Q: What does DFT-PBEsol give for NaCu2 (space group P6/mmm)?
A: The density of states within about 0.2 eV of the Fermi energy is 0.274 states/eV per atom, the mean magnitude of the group velocity on the Fermi surface is 10.04 10⁵ m/s, the elastic stiffness c11 is 98.67 GPa, the elastic stiffness c12 is 52.96 GPa, the elastic stiffness c13 is 32.72 GPa and the elastic stiffness c33 is 13.89 GPa.

Task: estimate the DFT-PBEsol result for gamma-titanium aluminide (space group No. 123) ((001)-plane biaxial strain: +1.5%).
Answer: ρλ figure of merit for basal-plane transport 8.162 10⁻¹⁶ Ω m², c-axis resistivity scaling figure of merit (ρ0λ) 10.54 10⁻¹⁶ Ω m² and average in-plane stress (tensile positive) 2.253 GPa

As measured, CdSe (F-43m) has an electron mass of 0.119 m_e (film, doped, 10.5 nm, 4.2 K, cyclotron resonance).
Q: What does DFT-PBEsol give for zinc-blende CdSe (space group F-43m) (+0.8% biaxial strain in the (111) plane)?
A: The me* is 0.05 m₀.

Task: estimate the DFT-PBEsol result for GaBAs₂ (space group No. 160) ((0001)-plane biaxial strain: -1.5%).
Answer: volume 18 Å³/atom

Task: estimate the DFT-PBEsol result for rock-salt strontium oxide ((001)-plane biaxial strain: +0.75%).
Answer: orientationally averaged effective hole mass (harmonic average) 0.822 m₀, strain energy 1.118 meV per atom and average in-plane stress (tensile positive) 1.468 GPa

Q: What does PBE+D3(BJ) give for K₄ICl₃ (space group No. 221) (remark: doubtful: it includes the strain energy of another functional's geometry)?
A: The enthalpy of formation is -2.0 eV/atom.

Task: estimate the mBJ result for NaNCO (space group No. 160) ((0001)-plane biaxial strain: +0.5%).
Answer: orientationally averaged effective hole mass (harmonic average) 3.211 m₀

Task: estimate the DFT-r2SCAN result for rock-salt SnAs (space group Fm-3m) (+1% uniaxial strain along [001]).
Answer: ρλ figure of merit for basal-plane transport 9.649 10⁻¹⁶ Ω m², c-axis resistivity scaling figure of merit (ρ0λ) 9.585 10⁻¹⁶ Ω m², strain energy 1.123 meV per atom and uniaxial stress σ (positive in tension) 1.402 GPa

Task: estimate the DFT (LDA) result for MoCo₂Al (space group No. 123) (keeping the NbCo₂Al lattice).
Answer: density of states within about 0.2 eV of the Fermi energy 0.559 states/eV per atom and mean magnitude of the group velocity on the Fermi surface 3.502 10⁵ m/s

Q: What does DFT-r2SCAN give for dibarium nitride (space group No. 166)?
A: The density of states within about 0.2 eV of the Fermi energy is 0.514 states/eV per atom, the mean magnitude of the group velocity on the Fermi surface is 3.162 10⁵ m/s, the orientationally averaged unscreened plasma frequency is 2.124 eV, the basal-plane Drude plasma energy ħω_p is 2.569 eV, the Drude ħω_p (c-axis component) is 0.578 eV and the direction-averaged ρλ is 37.55 10⁻¹⁶ Ω m².

Task: estimate the DFT-r2SCAN result for Sc₂BGe₂ (space group No. 139).
Answer: volume 19 Å³/atom

Task: estimate the PW91 result for Li₅Zr₂ (space group No. 166).
Answer: lowest zone-center optical phonon frequency (negative if imaginary) 87.47 cm^-1